Within r2SCAN meta-GGA, Ca substituting for Y in Y2ScGaN4 (space group R-3m) (12.5% Ca) is found to have an a-axis length of 3.306 Å, a c of 31.70 Å, an average of the 6 shortest interatomic distances from the doping site of 2.429 Å and a lattice volume change on a per-atom basis of -0.047 %.
Within DFT (PBE), CaCu2O2 (space group I41/amd, no. 141) is found to have an a-axis length of 5.350 Å and a c of 9.559 Å.
Within DFT (PBE), Nb2Ta (space group Fmmm, no. 69) is found to have an a-axis length of 3.308 Å, a cell length b of 4.695 Å, a c of 14.04 Å, a density of 11.17 g/cm3, an average nearest-neighbor distance of 2.865 Å and a minimum atomic pair distance r_min of 2.865 Å.
Within DFT (PBEsol), O_N (next to 3 Al and 1 Ga) in ordered Ga0.5Al0.5N (space group P3m1, no. 156) (substituted fraction x = 1/18) is found to have an a-axis length of 3.149 Å, a c of 5.145 Å, an average of the 4 shortest interatomic distances from the doping site of 2.004 Å and a lattice volume change on a per-atom basis of 1.160 %.
Within rVV10, ordered MoSSe0.5Te0.5 (space group P3m1, no. 156) is found to have an a-axis length of 3.339 Å and a c of 26.16 Å.
BiBr2SbSe2 (space group P21/m, no. 11) was studied in PBE+D3(BJ), where its a-axis length equals 8.217 Å, its cell length b equals 4.052 Å and its c equals 10.36 Å.
Sn_Al in lithium aluminum disulfide (space group P3m1, no. 156) (substituted fraction x = 1/9) was studied in DFT (PBEsol), where its a-axis length equals 3.813 Å, its c equals 6.413 Å, its average of the 4 shortest interatomic distances from the doping site equals 2.614 Å and its lattice volume change on a per-atom basis equals 2.460 %.
Bi_Ta in Ba2O6SnTa (space group P4/mmm, no. 123) (substituted fraction x = 1/4) was studied in DFT (PBE), where its a-axis length equals 4.256 Å, its c equals 8.568 Å, its average of the 6 shortest interatomic distances from the doping site equals 2.312 Å and its lattice volume change on a per-atom basis equals 3.358 %.
Within DFT (PBE), BaPt2S3 (space group P41212) is found to have an a-axis length of 6.877 Å and a c of 12.43 Å. Experimentally, it has a = 6.765, c = 12.349 Å (diffraction).
Within DFT (PBEsol), Li7Mg (space group P-6m2) is found to have an a-axis length of 6.075 Å and a c of 5.031 Å.
Within DFT (PBE), Fe4PdPt3 (space group Cmmm, no. 65) is found to have an a-axis length of 5.446 Å, a cell length b of 10.88 Å and a c of 3.765 Å.
Within r2SCAN meta-GGA, S substituting for P (site 1 of 2) in In5P3Sb2 (space group Cm) (1 in 9) is found to have an a-axis length of 7.524 Å, a cell length b of 21.90 Å, a c of 4.395 Å, an average of the 4 shortest interatomic distances from the doping site of 2.672 Å and a lattice volume change on a per-atom basis of 1.079 %.
Within DFT (PBEsol), Hf substituting for Ti in B11 TiAg (space group P4/nmm) (6.25% Hf) is found to have an a-axis length of 2.886 Å, a c of 8.035 Å, an average of the 12 shortest interatomic distances from the doping site of 2.888 Å and a lattice volume change on a per-atom basis of 0.939 %.
Within DFT-LDA, NiPdSi (space group P-62m, no. 189) is found to have an a-axis length of 6.031 Å and a c of 3.425 Å.
CV2 (space group P-3m1, no. 164) was studied in DFT (PBEsol), where its a-axis length equals 2.859 Å and its c equals 4.478 Å. When it is measured, a = 2.9, c = 4.587 Å (Mo2C type).
Zn_Pd in As2Pd2Sr (space group P2/m, no. 10) (substituted fraction x = 1/12) was studied in r2SCAN meta-GGA, where its a-axis length equals 4.252 Å, its cell length b equals 4.255 Å, its c equals 5.656 Å, its average of the 4 shortest interatomic distances from the doping site equals 2.587 Å and its lattice volume change on a per-atom basis equals 1.084 %.
Within PBE+D3(BJ), P_S (site 3 of 4) in MoS4V (space group P-3m1, no. 164) (doped with 4.17% phosphorus) is found to have an a-axis length of 3.150 Å, a c of 23.44 Å, an average of the 3 shortest interatomic distances from the doping site of 2.365 Å and a lattice volume change on a per-atom basis of -0.582 %.
Within DFT (PBEsol), B_Si (site 2 of 2) in ordered Sn0.125Ge0.625Si0.25 (space group P3m1, no. 156) (substituted fraction x = 1/8) is found to have an a-axis length of 3.979 Å, a c of 13.28 Å, an average of the 4 shortest interatomic distances from the doping site of 2.162 Å and a lattice volume change on a per-atom basis of -2.884 %.
Sb_Ge (site 1 of 4) in CGe4PbSi4 (space group Imm2, no. 44) (doped with 5% antimony) was studied in r2SCAN meta-GGA, where its a-axis length equals 3.684 Å, its cell length b equals 3.935 Å, its c equals 28.99 Å, its average of the 2 shortest interatomic distances from the doping site equals 2.562 Å and its lattice volume change on a per-atom basis equals 2.048 %.
Ga_Co in cobalt monoaluminide (space group R-3m, no. 166) (substituted fraction x = 1/16) was studied in DFT (PBEsol), where its a-axis length equals 2.680 Å, its c equals 11.66 Å, its average of the 12 shortest interatomic distances from the doping site equals 2.626 Å and its lattice volume change on a per-atom basis equals 1.237 %.
Co substituting for Fe in L12 Pd3Fe (space group Pm-3m) (1 in 8) was studied in DFT (PBE), where its a-axis length equals 3.885 Å, its average of the 12 shortest interatomic distances from the doping site equals 2.749 Å and its lattice volume change on a per-atom basis equals -0.200 %.
hcp Pb (space group P63/mmc) was studied in DFT (PBE), where its a-axis length equals 3.506 Å, its c equals 5.953 Å, its density equals 10.86 g/cm3, its average nearest-neighbor distance equals 3.506 Å and its minimum atomic pair distance r_min equals 3.506 Å. Experiment gives it a = 3.48, c = 5.59 Å (diffraction). Experiment gives Pb (fc cubic, Fm-3m) a density of 11.3 g/cm³ (293 K).
Within r2SCAN meta-GGA, SnSi3CGe3 (space group Pmm2) is found to have an a-axis length of 3.756 Å, a cell length b of 7.708 Å and a c of 5.348 Å.
KSn2Cl5 (space group I4/mcm) was studied in r2SCAN meta-GGA, where its a-axis length equals 8.030 Å, its c equals 14.05 Å, its density equals 3.327 g/cm3, its average nearest-neighbor distance equals 2.727 Å and its average distance d_avg from K to the 10 nearest atoms equals 3.415 Å.
Within DFT (PBEsol), AuIn2Sn2 (space group Fmm2, no. 42) is found to have an a-axis length of 4.641 Å, a cell length b of 4.743 Å, a c of 21.74 Å, a density of 9.217 g/cm3, an average nearest-neighbor distance of 3.097 Å and a minimum atomic pair distance r_min of 2.936 Å.
ordered In0.25Al0.25Ga0.5 (space group Pmmm, no. 47) was studied in DFT (PBE), where its a-axis length equals 3.055 Å, its cell length b equals 3.998 Å, its c equals 6.711 Å, its density equals 5.697 g/cm3, its average nearest-neighbor distance equals 2.944 Å and its average distance d_avg from Al to the 11 nearest atoms equals 2.975 Å.
Hf3ZrN4 (space group Imm2) was studied in DFT (PBE), where its a-axis length equals 3.167 Å, its cell length b equals 10.93 Å, its c equals 5.487 Å, its density equals 11.94 g/cm3, its average nearest-neighbor distance equals 2.274 Å and its minimum atomic pair distance r_min equals 2.270 Å.
MoS4Ti (space group R3m, no. 160) was studied in r2SCAN+D3(BJ), where its a-axis length equals 3.245 Å and its c equals 36.13 Å.
As_S in ordered AlTe0.5Se0.25S0.25 (space group Pm, no. 6) (substituted fraction x = 1/4) was studied in DFT (PBE), where its a-axis length equals 6.229 Å, its cell length b equals 3.995 Å, its c equals 9.479 Å, its average of the 3 shortest interatomic distances from the doping site equals 2.460 Å and its lattice volume change on a per-atom basis equals 1.190 %.
InGaP2 (space group P3m1) was studied in DFT (PBE), where its a-axis length equals 4.051 Å and its c equals 19.93 Å.
Ge2Hf3 (space group P4/mbm, no. 127) was studied in DFT (PBEsol), where its a-axis length equals 7.081 Å, its c equals 3.653 Å, its density equals 12.34 g/cm3, its average nearest-neighbor distance equals 2.680 Å and its minimum atomic pair distance r_min equals 2.609 Å. Measurements on it find a = 7.06, c = 3.72 Å (U3Si2 type).
ZrGe (space group P63/mmc) was studied in DFT (PBE), where its a-axis length equals 3.811 Å, its c equals 6.847 Å, its density equals 6.318 g/cm3, its average nearest-neighbor distance equals 2.788 Å and its minimum atomic pair distance r_min equals 2.788 Å.